DFT results

compound	symmetry	case	functional	remark	calculated lowest direct bandgap [eV]	experimental value
Rb4Ca3CdCl12	#229	uniaxial [001] strain of +1.5%	DFT (LDA)	-	4.359	-
ordered Cd0.5Hg0.5Se	#115	(001) in-plane biaxial strain of +1%	DFT (r2SCAN)	doubtful: the gap is so narrow that the bands may be crossed or inverted	0.088	-
cadmium(II) chloride (CdCl2)	-	sheet, ΔL/L_0 = +3% along the in-plane direction orthogonal to a shortest lattice vector, other dimensions clamped	DFT (PBE)	-	3.796	-
YScGaN3	#44	-	DFT (PBEsol)	-	1.556	-
rhombohedral BaTiO3	R3m	-	HSEsol	-	4.047	BaTiO3 (tetragonal, P4mm): smallest direct gap = 3.05 eV (single crystal, 298 K, from k^2 extrapolation, optical absorption edge)
Ti2SnGeO8	Cmm2	-	hybrid DFT (HSE06)	-	3.299	-
chalcopyrite magnesium germanium arsenide	-	at the lattice parameters of MgSiAs2	HSE06@PBE	-	1.592	-
LaBiGa2O6	#164	-	HSE06@PBE	-	3.964	-
ordered Hf0.75Zr0.25Se2	-	sheet, strained +1.5% along both in-plane axes	DFT (PBE)	-	0.734	-
Sn3GeO8	P2	-1% uniaxial strain along [010]	HSE06@PBE	-	3.067	-
HfZr2TiO8	#38	P = 12 GPa	DFT (PBE)	-	2.880	-
YScAlN3	#8	-	hybrid DFT (HSE06)	-	1.986	-
baddeleyite-type TiO2	P21/c	-	GW (G₀W₀@PBE)	-	3.634	TiO2 (anatase, I41/amd): smallest direct gap = 3.5 eV
CdZnSSe	#25	P = 1 GPa	PBE+D3(BJ)	-	0.979	Cd0.5Zn0.5S0.5Se0.5 (wurtzite, P63mc): band gap = 2.43 eV (film, 300 K, optical transmission)
ordered Ga0.5Al0.5N	#156	(0001) in-plane biaxial strain of +2%	DFT (PBE)	-	2.424	-
BSbO4	#141	-	hybrid DFT (HSE06)	-	3.465	-